{"formula": "NiAg₃ intermetallic", "sg": "P4/mmm, tetragonal", "case": "-1.5% [110] uniaxial strain", "xc": "PBEsol", "remark": "without LO-TO splitting", "ω_max(Γ) [1/cm]": 223}
{"formula": "CaVIn9", "sg": "P63/mmc", "xc": "PBE", "ΔE_f [eV atom⁻¹]": 0.0}
{"formula": "Bi₂Na₂SO₃", "sg": "Imm2, orthorhombic", "xc": "HSE06@PBE", "computed E_g^dir [eV]": 2.225}
{"formula": "ordered Cd₀.₂₅Hg₀.₂₅Zn₀.₅S", "sg": "P3m1, trigonal", "case": "under biaxial strain of -2% in the (0001) plane", "xc": "PBE", "computed E_g^dir [eV]": 0.655}
{"formula": "CrNi₃ intermetallic", "sg": "R-3m, rhombohedral", "case": "under biaxial strain of -2.4% in the (0001) plane", "xc": "PET-OMat-S (machine-learned potential)", "cell volume per atom [Å^3/atom]": 11}
{"formula": "ordered PbZnS₀.₅Se₁.₅", "sg": "Pm, monoclinic", "xc": "GLLB-SC", "computed E_gap [eV]": 1.7}
{"formula": "rutile FeF₂", "case": "+0.5% [001] uniaxial strain", "experimental value": "FeF2 (amorphous): saturation moment per atom = 1.3 μB (film, approximate; saturated at high field, below 21 K, magnetization)", "xc": "r2SCAN0", "magnetization M [μ_B/atom]": 0.0}
{"formula": "CuSeO₄", "sg": "Cmcm, orthorhombic", "case": "+1.5% [100] uniaxial strain", "xc": "SevenNet-0 (machine-learned potential)", "strain-induced change in total energy [meV per atom]": 0.813, "stress along the uniaxial loading direction (positive for tension) [GPa]": 1.356}
{"formula": "AlN", "sg": "Fm-3m", "case": "at 1.5 GPa", "experimental value": "AlN (P63mc) at ambient pressure: volume = 10.43 Å³/atom (diffraction)", "xc": "r²SCAN", "cell volume per atom [Å^3/atom]": 8}
{"formula": "cubic ScF₃", "xc": "PBE", "static ε_r": 8}
{"formula": "Ba₂OTe", "sg": "P3m1, trigonal", "case": "external pressure of 1.5 GPa", "experimental value": "Ba2OTe (P4/nmm) at ambient pressure: band gap = 2.93 eV (single crystal, optical absorption edge)", "xc": "r²SCAN", "computed E_gap [eV]": 1.5}
{"formula": "NbHfCN", "sg": "R3m, rhombohedral", "case": "-1% [0001] uniaxial strain", "xc": "RPBE", "cell volume per atom [Å^3/atom]": 12}
{"formula": "Cu₆SeTe₅", "sg": "P3m1, trigonal", "case": "external pressure of 1.5 GPa", "xc": "optB88-vdW", "computed E_gap [eV]": 0.0}
{"formula": "MgCdPb2O4", "sg": "I4mm", "case": "+1.6% biaxial strain in the (001) plane", "xc": "r2SCAN+rVV10+SOC", "average electron effective mass [m_0]": 0.38}
{"formula": "CoCd", "sg": "P-6m2", "xc": "PBEsol", "DOS within ~0.2 eV of E_F [states/eV per atom]": 1.263, "Fermi velocity averaged over the Fermi surface [10⁵ m/s]": 2.423, "near-E_F spin polarization [%]": -73.64, "highest spin moment of any atom [μ_B]": 1.533}
{"formula": "ordered MgS₀.₅Se₀.₅", "sg": "P3m1, trigonal", "xc": "PW91", "computed E_g^dir [eV]": 2.872}